gallium(II) sulfide (P6_3mc), sheet, layer count 3; LDA; ionization potential 5.8 eV [experiment: GaS (P63/mmc): ionisation energy = 6.5 eV (ultraviolet photoemission in ultrahigh vacuum)]
TaGe2 (P6222); PW91; density of states within about 0.4 eV of the Fermi energy 0.327 states/eV per atom